{"compound": "manganese tungstate", "space_group": "P2/c", "method": "rev-vdW-DF2", "lattice parameter a [angstrom]": 4.736, "unit cell dimension b [angstrom]": 5.738, "c [angstrom]": 4.995, "∠(a, c) [degrees]": 91.03, "observed": "a = 4.824, b = 5.75, c = 4.99 Å (on the paper's own axes)"}
{"compound": "rock-salt BaS", "space_group": "Fm-3m", "method": "HSE", "lattice parameter a [angstrom]": 6.409, "observed": "a = 6.386 Å (rock salt)"}
{"compound": "Cu2La", "space_group": "P6/mmm", "method": "vdW-DF-cx", "lattice parameter a [angstrom]": 4.289, "c [angstrom]": 3.764, "observed": "a = 4.345, c = 3.819 Å (diffraction)"}
{"compound": "K2Te", "space_group": "Fm-3m", "method": "revTPSS", "lattice parameter a [angstrom]": 8.234, "observed": "a = 8.168 Å (antifluorite)"}
{"compound": "TiBr2", "space_group": "P-3m1", "method": "PBE0", "lattice parameter a [angstrom]": 3.892, "c [angstrom]": 7.130, "observed": "a = 3.629, c = 6.492 Å (CdI2 type)"}
{"compound": "B11 AgTi", "space_group": "P4/nmm", "method": "r2SCAN+rVV10", "lattice parameter a [angstrom]": 2.886, "c [angstrom]": 8.111, "observed": "a = 2.903 Å"}
{"compound": "tetragonal lanthanum dicarbide", "space_group": "I4/mmm", "method": "r²SCAN", "lattice parameter a [angstrom]": 3.967, "c [angstrom]": 6.589, "observed": "a = 3.934, c = 6.572 Å (CaC2 type, 297 K, neutron diffraction)"}
{"compound": "AgBiP2S6", "space_group": "P-1", "method": "revPBE", "remark": "it relaxed far from the starting structure", "lattice parameter a [angstrom]": 6.640, "unit cell dimension b [angstrom]": 9.553, "c [angstrom]": 11.257, "interaxial angle alpha [degrees]": 109.78, "∠(a, c) [degrees]": 88.71, "unit-cell parameter γ [degrees]": 96.48, "observed": "a = 6.383, b = 7.144, c = 9.537 Å (single crystal, 298 K, single-crystal X-ray diffraction, on the paper's own axes)"}